Calculated properties

According to PET-OMat-S (machine-learned potential), Mn₃Pt₂Pd₅ (space group P4/mmm, tetragonal) has a mean atomic volume of 15 Å3/atom.

At the CHGNet 0.3.0 (machine-learned potential) level, GaCoF6 (space group R-3) shows a mean atomic volume of 12 Å3/atom.

According to r2SCAN, Cu7Au2 (space group P-31m) has a mean atomic volume of 13 Å3/atom.

At the r2SCAN level, Hf₄Ga₃Al (space group Pmm2, orthorhombic) shows a mean atomic volume of 19 Å3/atom.

According to MACE-MPA-0 (machine-learned potential), In₃Al₃P₂Sb₃As (space group P1, triclinic) has a mean atomic volume of 28 Å3/atom.

At the PBEsol level, Cu₇Ag₂ (space group P-31m, trigonal) shows a mean atomic volume of 13 Å3/atom.

According to PBEsol, CaCu5-type LaNi5 (space group P6/mmm) has a mean atomic volume of 14 Å3/atom. In experiments on LaNi5 (P6/mmm), the volume is 14.46 Å³/atom (diffraction).

According to r2SCAN+rVV10+SOC, C₇H₅IO₂ (space group P2₁, monoclinic) (at 1.5 GPa) has a mean atomic volume of 11 Å3/atom. In the lab, C7H5IO2 (P21) at ambient pressure shows a volume of 11.98 Å³/atom (153 K, diffraction).